DFT results

[hybrid DFT (HSE06)] Ba3YSb3 (space group No. 15), Rb_Ba (4-fold site), 1 of 12 replaced: calculated max. energy gap near E_F = 0.706 eV, calculated E_gap (HOMO-LUMO) = 0.000 eV
[HSE06+D3(BJ)] SiS2 (space group P21/c), Pd substituting for Si, 1 in 12 (remark: doubtful): calculated max. energy gap near E_F = 1.619 eV
[HSE06+D3(BJ)] Hf2Zr2TiSe10 (space group No. 156), Zr_Hf^{0} (site 1 of 2), 45-site supercell: calculated max. energy gap near E_F = 0.726 eV, calculated E_gap (HOMO-LUMO) = 0.726 eV
[DFT (r2SCAN)] Fr2SiCl6 (space group No. 225), S_Cl, 1 of 24 replaced: calculated max. energy gap near E_F = 2.632 eV
[hybrid DFT (HSE06)] CsRbCa2Bi2 (space group No. 99), Cs_Rb^{0}, 24-site supercell: calculated max. energy gap near E_F = 1.589 eV, calculated E_gap (HOMO-LUMO) = 1.589 eV
[DD-RSH-CAM] CaTlSbCl6 (space group P312): calculated max. energy gap near E_F = 5.036 eV, calculated E_gap (HOMO-LUMO) = 5.036 eV
[SCAN] Zr2Ge3SiN8 (space group No. 44), V_Ge^{0} (4-fold site), 28-site supercell (remark: doubtful: the cell, or its vacuum, may be too small for this result): calculated max. energy gap near E_F = 0.966 eV, calculated E_gap (HOMO-LUMO) = 0.000 eV
[hybrid DFT (HSE06)] In4PAs2Sb (space group No. 115), V_P^{0}, 32-site supercell: calculated max. energy gap near E_F = 0.355 eV, calculated E_gap (HOMO-LUMO) = 0.000 eV
[AM05] YSc4In2N7 (space group C2/m), Lu substituting for Sc (site 1 of 2), 25% Lu: calculated max. energy gap near E_F = 0.811 eV, calculated E_gap (HOMO-LUMO) = 0.811 eV
[hybrid DFT (HSE06)] 4H-SiC (space group P63mc): calculated max. energy gap near E_F = 3.148 eV, calculated E_gap (HOMO-LUMO) = 3.148 eV [measured: band gap 3.28 eV (4H)]
[hybrid DFT (HSE06)] Rb5NaO2Te (space group P4/mmm): calculated max. energy gap near E_F = 1.622 eV, calculated E_gap (HOMO-LUMO) = 1.622 eV
[DFT (PBEsol)] Li3CuCl4 (space group No. 160), V_Li^{0} (site 3 of 3), 32-site supercell: calculated max. energy gap near E_F = 2.397 eV, calculated E_gap (HOMO-LUMO) = 0.000 eV
[hybrid DFT (HSE06)] GaAlBP3 (space group No. 8), V_Ga^{0} (site 2 of 2), 36-site supercell: calculated max. energy gap near E_F = 0.962 eV, calculated E_gap (HOMO-LUMO) = 0.000 eV
[hybrid DFT (HSE06)] Cs4AuHCl2 (space group No. 10), S_Cl (site 1 of 2), 1 of 8 replaced: calculated max. energy gap near E_F = 2.193 eV, calculated E_gap (HOMO-LUMO) = 1.030 eV, total spin moment per cell = 1 μ_B, maximum spin magnetic moment on a single atom = 0.897 μ_B
[HSEsol] ordered Cd0.5Hg0.5Te, Zn_Hg in a sheet, 1 of 8 replaced: calculated max. energy gap near E_F = 2.356 eV, calculated E_gap (HOMO-LUMO) = 2.356 eV
[rVV10] Hf2Zr2S5Se3 (space group P3m1): calculated max. energy gap near E_F = 0.575 eV, calculated E_gap (HOMO-LUMO) = 0.575 eV
[r2SCAN+D3(BJ)-ATM] Hf4ZrS6Se4 (space group No. 156), Te_Se (site 2 of 4), 1 of 12 replaced: calculated max. energy gap near E_F = 0.516 eV, calculated E_gap (HOMO-LUMO) = 0.516 eV
[hybrid DFT (HSE06)] HfCrRuAl (space group No. 216): calculated max. energy gap near E_F = 0.617 eV, calculated E_gap (HOMO-LUMO) = 0.617 eV, maximum spin magnetic moment on a single atom = 3.475 μ_B
[DD-RSH-CAM] Mg2CdZn3S6 (space group Cm): calculated max. energy gap near E_F = 4.086 eV, calculated E_gap (HOMO-LUMO) = 4.086 eV
[hybrid DFT (HSE06)] CuAsTe3 (space group P21) (remark: doubtful): calculated max. energy gap near E_F = 0.523 eV, calculated E_gap (HOMO-LUMO) = 0.523 eV
[DD-RSH-CAM] gamma-dinickel orthosilicate: calculated max. energy gap near E_F = 6.185 eV, calculated E_gap (HOMO-LUMO) = 6.185 eV, maximum spin magnetic moment on a single atom = 1.840 μ_B [measured: Ni2SiO4 (Pnma): ordered moment 2.03 μB (for Ni, 2 K, neutron powder diffraction)]
[hybrid DFT (HSE06)] double perovskite strontium aluminum niobate: calculated max. energy gap near E_F = 4.504 eV, calculated E_gap (HOMO-LUMO) = 4.504 eV
[hybrid DFT (HSE06)] AgAlS2 (silver aluminum disulfide) (space group No. 156), Cr_Ag, 1 of 9 replaced: calculated max. energy gap near E_F = 1.840 eV, calculated E_gap (HOMO-LUMO) = 1.840 eV, total spin moment per cell = 5 μ_B, maximum spin magnetic moment on a single atom = 4.154 μ_B [measured: undoped AgAlS2 (chalcopyrite, I-42d): band gap 3.13 eV]
[DFT (r2SCAN)] GaAl2As3 (space group No. 6), Al_As^{0} (site 6 of 6), 24-site supercell (remark: doubtful): calculated max. energy gap near E_F = 0.515 eV
[hybrid DFT (HSE06)] SrNi2ZnF8 (space group Cmmm), O substituting for F (next to 2 Ni and 1 Zn), 1 in 32 (remark: doubtful: two programs disagree under PBEsol): calculated max. energy gap near E_F = 3.714 eV, calculated E_gap (HOMO-LUMO) = 3.714 eV
[HSE12s] zinc-blende CdSe (space group F-43m), C substituting for Se, 1 in 16: calculated max. energy gap near E_F = 1.188 eV, calculated E_gap (HOMO-LUMO) = 0.000 eV [measured: undoped CdSe (zincblende, F-43m): band gap 1.7 eV (300 K)]
[rMS-RPBEl] Cs6Li6Fe6AsS11 (space group P1): calculated max. energy gap near E_F = 0.333 eV, calculated E_gap (HOMO-LUMO) = 0.213 eV
[r2SCAN+rVV10] ScNiAlO4 (space group No. 74) (remark: not the ground state): calculated max. energy gap near E_F = 2.434 eV, calculated E_gap (HOMO-LUMO) = 2.434 eV
[TASK] 1T-titanium disulphide, Se_Ti, 1 of 9 replaced: calculated max. energy gap near E_F = 0.780 eV, calculated E_gap (HOMO-LUMO) = 0.780 eV [measured: undoped TiS2 (C6, P-3m1): optical gap 0.7 eV (298 K, Ti1+xS2, x near 0)]
[hybrid DFT (HSE06)] Sn2TiO4 (space group No. 135), Ge_O (next to 1 Sn and 2 Ti), 1 of 16 replaced: calculated max. energy gap near E_F = 1.123 eV, calculated E_gap (HOMO-LUMO) = 1.123 eV [measured: undoped Sn2TiO4 (P42/mbc): band gap 1.5 eV (powder, surface photovoltage spectroscopy)]
[MS1] Mg2SnSiP4 (space group No. 82): calculated max. energy gap near E_F = 2.155 eV, calculated E_gap (HOMO-LUMO) = 2.155 eV
[hybrid DFT (HSE06)] Cu2SiS3 (space group Cmc21), Co substituting for Si, 25% Co (remark: doubtful: the moment doesn't fit the electron count, so bands are partly filled on this k-mesh): calculated max. energy gap near E_F = 1.602 eV, calculated E_gap (HOMO-LUMO) = 0.000 eV, total spin moment per cell = 1.251 μ_B, maximum spin magnetic moment on a single atom = 2.256 μ_B [measured: undoped Cu2SiS3 (phase not stated): band gap 2.56 eV]